First-principles data

[mBJ] monoclinic ordered RuGe0.5Si0.5 in P21, +3% uniaxial strain along [100] (remark: doubtful: the gap is so narrow that the bands may be crossed or inverted): calculated energy band gap = 0.1 eV; vs measured: unstrained RuGe0.5Si0.5 (alloy, P213): band gap 0.2 eV (electrical transport)
[DFT (PBE)] trigonal HfSiC2 in P3m1, -1.5% biaxial strain in the (0001) plane: directionally averaged hole effective mass (harmonic mean) = 1.422 m_e, half-trace of the in-plane stress tensor (compression negative) = -5.377 GPa
[DFT (PBEsol)] Cd4Mg2SeS5 in P3m1: directionally averaged hole effective mass (harmonic mean) = 0.382 m_e, arithmetic mean of the Voigt and Reuss shear moduli = 17.25 GPa, Hill Young's modulus EH = 47.09 GPa, C11 = 86.72 GPa, C12 = 46.31 GPa
[DFT (PBEsol)] monoclinic Co3Ni in P2/m, +1% uniaxial strain along [001]: unit-cell parameter a = 4.251 angstrom, b lattice parameter = 2.444 angstrom, c-axis lattice parameter = 8.008 angstrom, density = 9.399 g/cm3, average distance from each atom to its closest neighbor = 2.436 angstrom, shortest Ni nearest-neighbour distance = 2.442 angstrom
[MACE-MPA-0 (machine-learned potential)] tetragonal NiRh2 in I4/mmm: arithmetic mean of the Voigt and Reuss shear moduli = 111.6 GPa, Hill Young's modulus EH = 290.2 GPa, C11 = 419.8 GPa, C12 = 125.1 GPa, C13 = 193.2 GPa, C33 = 316.5 GPa
[DFT (PBE)] hexagonal FeGe in P6/mmm, spins ferromagnetic: density of states within about 0.4 eV of the Fermi energy = 0.779 states/eV per atom, near-EF spin polarization = -52.32 %, maximum local spin moment = 1.377 Bohr magnetons; vs measured: FeGe (hexagonal, P6/mmm): ordered moment 1.67 μB (for Fe, 4.2 K)
[DFT (PBEsol)] tetragonal ordered AlAs0.5P0.5 in P-4m2, on the lattice of Ga2AsP: lowest optical phonon frequency at Γ (imaginary shown as negative) = 114.1 cm-1
[AM05] BaCaO2 in R-3m: volume = 25 Å³/atom
[DFT (PBEsol)] trigonal AlYO3 in P3m1, -1% biaxial strain in the (0001) plane: energy relative to the unstrained structure = 2.250 meV atom⁻¹, half-trace of the in-plane stress tensor (compression negative) = -3.022 GPa
[DFT (PBEsol)] orthorhombic CrGeO4 in Cmmm (remark: doubtful: it includes the strain energy of another functional's geometry): ΔHf = -1.9 eV per atom
[WC] rocksalt LaS: density of states within about 0.2 eV of the Fermi energy = 0.554 states/eV per atom, mean magnitude of the group velocity on the Fermi surface = 7.135 10⁵ m/s, arithmetic mean of the Voigt and Reuss shear moduli = 42.74 GPa, Hill Young's modulus EH = 110.8 GPa, C11 = 221.0 GPa, C12 = 25.36 GPa
[DFT (PBEsol)] orthorhombic TiMoSi2 in Pmm2: ΔHf = -0.5 eV per atom
[DFT (PBE)] monoclinic Ga6N5P in Cm, +3% biaxial strain in the (001) plane: unit-cell parameter a = 12.71 angstrom, b lattice parameter = 3.430 angstrom, c-axis lattice parameter = 7.792 angstrom, density = 5.287 g/cm3, average distance from each atom to its closest neighbor = 2.023 angstrom, shortest N nearest-neighbour distance = 1.980 angstrom
[DFT (PBEsol)] CrB-type CaSi, -1% uniaxial strain along [010]: volume = 23 Å³/atom; vs measured: unstrained CaSi (Cmcm): volume 24.22 Å³/atom (diffraction)
[DFT (PBEsol)] rhombohedral InAlSe3 in R-3: volume = 23 Å³/atom
[r2SCAN+D3(BJ)] tetragonal Ca2ScTaO6 in P4/mmm: volume = 13 Å³/atom
[DFT (PBEsol)] rhombohedral PbAl2HfO6 in R32: CBM effective mass = 1.02 m_e
[EAM (force field)] orthorhombic CoPdNi2 in Pmm2, +2.4% biaxial strain in the (010) plane: volume = 13 Å³/atom
[HSE06@PBE] GeSb2Te4, sheet (remark: doubtful): ionization potential = 4.6 eV
[DFT (PBEsol)] monoclinic ordered Li4Sr0.5Ca0.5B2O6 in P2/m: calculated direct band gap = 4.461 eV
[PET-MAD-S 1.6 (machine-learned potential)] monoclinic YScAlInN4 in Cm, -1.2% uniaxial strain along [001]: energy relative to the unstrained structure = 0.815 meV atom⁻¹, σ_uniaxial (tensile > 0) = -1.807 GPa
[SevenNet-0 (machine-learned potential)] rhombohedral PdAl in R-3m: arithmetic mean of the Voigt and Reuss shear moduli = 35.48 GPa, Hill Young's modulus EH = 99.07 GPa, C11 = 185.9 GPa, C12 = 132.4 GPa, C13 = 134.9 GPa, C33 = 289.3 GPa
[DFT (PBEsol)] Al3As2Sb in P3m1: calculated direct band gap = 0.601 eV
[rev-vdW-DF2] ordered SnSe0.5Te0.5, sheet: average distance from each atom to its closest neighbor = 2.864 angstrom, thickness t measured between outermost atomic centres = 9.205 angstrom, unit-cell parameter a = 4.373 angstrom, b lattice parameter = 4.503 angstrom, Sn-site bond distance averaged over the first neighbor shell = 2.889 angstrom
[PET-OMAD-S (machine-learned potential)] Ag3CuI4 in R-3m (remark: without LO-TO splitting): highest phonon wavenumber at q = 0 (without LO–TO splitting) = 115 cm-1
[CHGNet 0.3.0 (machine-learned potential)] rhombohedral GaN in R-3m: volume = 13 Å³/atom; vs measured: GaN (P63mc): volume 11.52 Å³/atom (diffraction)
[DFT-LDA] rocksalt MgSe in Fm-3m: calculated energy band gap = 1.6 eV; vs measured: MgSe (zinc blende, F-43m): band gap 4.05 eV (300 K)
[GW (G₀W₀@PBE)] orthorhombic GaBN2 in Pmm2, at 3 GPa: calculated direct band gap = 3.772 eV
[vdW-DF-C09] hexagonal Mn6IrPt in P-6m2, +1.5% biaxial strain in the (0001) plane (remark: doubtful: it includes the strain energy of another functional's geometry): energy relative to the unstrained structure = 22.58 meV atom⁻¹
[SevenNet-l3i5+D3(BJ) (machine-learned potential)] HfF2I2 in Cmmm: volume = 31 Å³/atom
[DFT (PBE)] tetragonal ordered Ga0.75Al0.25 in P4/mmm: lowest optical phonon frequency at Γ (imaginary shown as negative) = 29.63 cm-1
[PBE+D3(BJ)] WMoS3Se in P3m1, +2% biaxial strain in the (0001) plane: lowest optical phonon frequency at Γ (imaginary shown as negative) = 29.26 cm-1, one-third of the trace of the high-frequency dielectric tensor = 12.88, directionally averaged long-wavelength refractive index = 3.589